Simulation summary

PBEsol predicts that Cd3MgSSe3(11-20) (space group R3m) (8.5 Å thin film) has a calculated smallest direct gap of 1.704 eV.
HSE06 gives ordered Si0.5Ge0.5(100) (space group Pnma) (slab thickness 9.8 Å, H-passivated) a calculated smallest direct gap of 1.379 eV.
PBE0 gives ordered Ge0.5Si0.5O2 (space group I41md) a calculated smallest direct gap of 5.832 eV.
r2SCAN predicts that Nb2S5(100) (space group C2) (7.8 Å thin film) has a calculated smallest direct gap of 1.345 eV.
PBE predicts that the (11-20) surface of Li2FCl (space group P3m1) (10.7 Å film) has a calculated smallest direct gap of 5.552 eV.
PBE0@PBE predicts that the (100) surface of CaSrO4 (space group I422) (7.3 Å film) has a calculated smallest direct gap of 4.648 eV.
PBE gives LaNbO8Si2(100) (space group I-4m2) (10.3 Å thin film) a calculated smallest direct gap of 2.483 eV.
LDA gives a two-dimensional crystal of Sb2SnTe4 (space group R-3m) (N = 2 layers) a calculated smallest direct gap of 0.331 eV.
revPBE+D3(BJ) gives PbSnO2 (space group P4/nmm) a calculated smallest direct gap of 1.665 eV.
LDA gives the (11-20) surface of Al2PSb (space group R3m) (4.1 Å film) a calculated smallest direct gap of 1.917 eV.
PW91 predicts that a two-dimensional crystal of MoSeTe (space group P3m1) (layer number N = 1) has a calculated smallest direct gap of 1.400 eV.
Measurements on bulk ZnSe (wurtzite, P63mc) find a band gap of 2.8 eV (300 K, direct). PBEsol gives the (10-10) surface of wurtzite ZnSe (space group P63mc) (3.4 Å film) a calculated smallest direct gap of 2.291 eV.
PBEsol gives CdMgSSe(11-20) (space group P3m1) (4.2 Å thin film) a calculated smallest direct gap of 2.773 eV.
PBEsol gives a (001)-cut slab of tritantalum pentanitride (approximately 10 Å thick, with Nb on the outermost Ta sites) a calculated smallest direct gap of 1.322 eV.
HSE06@PBE gives hafnium germanate(100) (space group Cmmm) (16.5 Å thin film) a calculated smallest direct gap of 2.561 eV.
PBEsol gives Hg2MgSTe2(100) (space group Imm2) (4.5 Å thin film) a calculated smallest direct gap of 1.020 eV.
When bulk PbBr2 (Pnma) is measured, the band gap is 4.1 eV (8 K, two-photon excitation spectroscopy). HSE06@PBE predicts that plumbous bromide(100) (space group P42/mnm) (17.6 Å thin film) (remark: doubtful: the step to a band edge, which was taken from another method's bands, may not hold here) has a calculated smallest direct gap of 3.567 eV.
PBEsol predicts that CaCdF4(11-20) (space group R-3m) (3.8 Å thin film) has a calculated smallest direct gap of 4.486 eV.
Experiment gives MgGeN2 (Pna21) a band gap of 4.28 eV (film, optical transmittance). PBEsol gives magnesium germanium nitride(11-20) (space group P3m1) (9.6 Å thin film) a calculated smallest direct gap of 0.836 eV.
PBE0@PBE gives MgO2Pb (space group P4mm) a calculated smallest direct gap of 3.354 eV.
HSE06@PBE gives ordered Ge0.25Si0.75 (space group C2/m) a calculated smallest direct gap of 1.435 eV.
HSE06@PBE gives Mg3SSeTe (space group P3m1) a calculated smallest direct gap of 2.213 eV.
HSE06@PBE gives ordered SiAs0.5P0.5 (space group Cm) a calculated smallest direct gap of 1.277 eV.
Experimentally, Al2GaN3 (alloy, P63mc) has a band gap of 4.87 eV (film, optical transmittance and reflectance). PBEsol predicts that Al2GaN3(100) (space group Cmc21) (14.1 Å thin film) has a calculated smallest direct gap of 2.777 eV.
PBE gives Pb5SSe2Te2 (space group R3m) a calculated smallest direct gap of 0.466 eV.
PBE+D3(BJ) gives a two-dimensional crystal of ordered InSe0.5S0.5 (space group P3m1) (N = 2 layers) a calculated smallest direct gap of 1.220 eV.
When bulk HfSe2 (1T, P-3m1) is measured, the smallest direct gap is 2.02 eV (reflectivity). LDA gives a two-dimensional crystal of 1T-hafnium(IV) selenide (space group P-3m1) (N = 2 layers) a calculated smallest direct gap of 1.250 eV.
HSE06@PBE predicts that aluminum orthotantalate(110) (space group I41md) (6.9 Å thin film) has a calculated smallest direct gap of 5.350 eV.
revPBE predicts that the (110) surface of Hg2SSe (space group Pmc21) (11.0 Å film) has a calculated smallest direct gap of 0.532 eV.
Measurements on bulk GaInS3 (P61) find a band gap of 2.73 eV (imaging spectroscopic ellipsometry). HSE06@PBE gives GaInS3(010) (space group Cc) (10.0 Å thin film) a calculated smallest direct gap of 1.462 eV.
Experimentally, bulk PdSSe (alloy, Pbca) has a band gap of 0.65 eV. PBEsol predicts that PdSSe(100) (space group Pca21) (5.8 Å thin film) has a calculated smallest direct gap of 0.872 eV.
HSE06 predicts that a two-dimensional crystal of AgCl4In (space group C2/m) (layer number N = 1) has a calculated smallest direct gap of 3.513 eV.